DFT results

monoclinic ordered PtSi0.25Ge0.75 (Pm, no. 6) (-2.4% (001) biaxial strain) was studied in PBE, where its lattice constant a equals 5.404 Å, its lattice constant b equals 3.685 Å, its lattice constant c equals 7.387 Å, its density equals 11.69 g/cm³, its mean distance to the nearest neighbour equals 2.454 Å and its shortest distance from Si to its first shell of neighbours equals 2.377 Å. trigonal TiSnSe4 (P3m1, no. 156) (at 1.5 GPa) was studied in PBE+D3(BJ), where its volume equals 22 Å³ per atom. orthorhombic ordered Hg0.4Zn0.6Se0.2Te0.8 (Imm2, no. 44) ((001)-plane biaxial strain: +3%, cell clamped out of plane) was studied in LDA, where its mean distance to the nearest neighbour equals 2.668 Å, its shortest distance from Zn to its first shell of neighbours equals 2.535 Å and its longest distance from Zn to its first shell of neighbours equals 2.669 Å. monoclinic ZrPt3Se8 (P2/m, no. 10) (+0.8% (001) biaxial strain) was studied in vdW-DF (remark: doubtful: it relaxed to a cell whose proportions differ from the given one's by over 8%), where its energy relative to the unstrained cell equals 1.193 meV/atom and its mean in-plane stress, positive in tension equals 0.922 GPa. monoclinic InGa5P3As3 (Cm, no. 8) (-0.75% (001) biaxial strain) was studied in GW (G0W0@PBE), where its calculated smallest direct gap equals 1.447 eV. trigonal ordered Sn0.25Si0.75 (P3m1, no. 156) was studied in r2SCAN, where its volume equals 23 Å³ per atom. Within optB88-vdW, tetragonal CsKHCl (P4mm, no. 99) is found to have a lowest optical phonon at the zone centre (negative if imaginary) of 33.41 cm⁻¹. cubic NbMo7 (Im-3m, no. 229) was studied in MACE-MPA-0 (machine-learned potential), where its lowest optical phonon at the zone centre (negative if imaginary) equals 151.8 cm⁻¹. monoclinic Be2CuZnAl2 (Pm, no. 6) was studied in PET-OMat-S (machine-learned potential), where its volume equals 14 Å³ per atom. Within PBEsol, Al4Bi2AsSb (P-42m) (remark: without LO-TO splitting) is found to have a highest zone-center phonon of 335 cm⁻¹. Within PBEsol, 24R-SiC (R3m, no. 160) is found to have a lattice constant a of 3.081 Å, a lattice constant c of 60.44 Å, a density of 3.216 g/cm³, a mean distance to the nearest neighbour of 1.887 Å, a shortest distance from C to its first shell of neighbours of 1.886 Å and a longest distance from C to its first shell of neighbours of 1.894 Å. As measured, SiC (R3m) has a = 3.073, c = 67.86 Å (27R). As measured, SiC (4-layer polytype, P63mc) has a density of 3.2 g/cm³ (ceramic, sintered, mixed 4H/6H, powder with 1.69 wt% O). cubic Y12Ni6In (Im-3, no. 204) was studied in PBE, where its lattice constant a equals 9.723 Å. Within MS2, rhombohedral Tl3AsSe3 (R3m, no. 160) (at 1 GPa) is found to have a volume of 28 Å³ per atom. Experimentally, Tl3AsSe3 (R3m) at ambient pressure has a volume of 28.50 Å³/atom (diffraction). trigonal Ge5Si (P3m1, no. 156) was studied in PBEsol, where its volume equals 22 Å³ per atom. Within WC, Fe2Ni3 (P-3m1) is found to have a density of states within about 0.2 eV of the Fermi level of 1.166 states/eV per atom, a spin polarisation near the Fermi level of -62.59 % and a largest spin moment on one atom of 2.519 μB. Within PBEsol, tetragonal CSiO4 (I-4, no. 82) (remark: doubtful: it includes the strain energy of another functional's geometry) is found to have a formation energy of -1.9 eV per atom. tetragonal FePtPd2Ni4 (P4mm, no. 99) was studied in r2SCAN, where its magnetic moment equals 0.9 μB per atom. rhombohedral ordered In0.5GaAl0.5O3 (R3, no. 146) (uniaxially strained by +1.5% along [0001], zero transverse strain) was studied in PBEsol (remark: doubtful), where its hole mass (harmonic mean over directions) equals 1.436 m_e. tetragonal Th3Al2 (P4/mbm, no. 127) (-1.5% (001) biaxial strain) was studied in r2SCAN, where its volume equals 27 Å³ per atom. Within GFN1-xTB (tight binding), monoclinic ordered In0.4Ga0.2Al0.4P (Cm, no. 8) (+0.75% (100) biaxial strain) is found to have an energy relative to the unstrained cell of 1.027 meV/atom and a mean in-plane stress, positive in tension of 0.926 GPa. Within r2SCAN, a sheet of GeSc2Se2Te2 (remark: doubtful: it includes the strain energy of another functional's geometry) is found to have a formation energy of -1.2 eV per atom. Within LDA, a 2D form of SnPtSe4 (strained +1% along both in-plane axes) is found to have an ionization energy of 5.7 eV. MnAl2O4 spinel was studied in PBE, where its volume equals 10 Å³ per atom. Within PET-OMat-S (machine-learned potential), tetragonal Li2SrGa2 (I4/mmm, no. 139) is found to have a shear modulus (Hill average) of 13.68 GPa, a Young's modulus (Hill average) of 35.96 GPa, an elastic constant C11 of 70.55 GPa, an elastic constant C12 of 0.63 GPa, an elastic constant C13 of 22.01 GPa and an elastic constant C33 of 61.35 GPa. Within PBE, cubic Lu2Fe21B6 (Fm-3m, no. 225) is found to have a magnetic moment of 1.4 μB per atom. tetragonal SrSnBr4 (P4/nmm, no. 129) (at 2 GPa) was studied in r2SCAN+rVV10, where its change in volume equals -7.281 %. Within PET-OMAD-S (machine-learned potential), cubic perovskite RbBiO3 (cell parameters taken from CsBiO3) is found to have a lowest optical phonon at the zone centre (negative if imaginary) of 96.71 cm⁻¹. Within PBE, orthorhombic Hf4CN3 (Cmmm, no. 65) (-0.5% (001) biaxial strain) is found to have a density of states within about 0.2 eV of the Fermi level of 0.271 states/eV per atom, an energy relative to the unstrained cell of 1.001 meV/atom and a mean in-plane stress, positive in tension of -2.680 GPa. HfZrN2 (P4/mmm) (-0.8% biaxial strain in the (001) plane) was studied in PBEsol, where its calculated band gap equals 0.0 eV. Within PBEsol, InGaSe2 (I222) (+2.4% biaxial strain in the (001) plane) is found to have a calculated band gap of 0.0 eV. Sr3EuSi8 (R32) was studied in HSE06 (remark: doubtful: the step to a band edge, which was taken from another method's bands, may not hold here), where its calculated band gap equals 0.0 eV. beta-Ga2O3 (C2/m) (+2% uniaxial strain along [010]) was studied in PBE, where its calculated band gap equals 2.1 eV. In experiments on unstrained Ga2O3 (C2/m), the band gap is 4.9 eV (direct).